hexagonal Co3Mn [P63/mmc], +2% equibiaxial strain in (0001) | r2SCAN (remark: doubtful) | volume per atom: 11.9 Å³ per atom
monoclinic As4S5 (tetraarsenic pentasulfide) [P21/m] | optPBE-vdW | volume per atom: 26.8 Å³ per atom; vs experiment: volume = 25.17 Å³/atom (diffraction)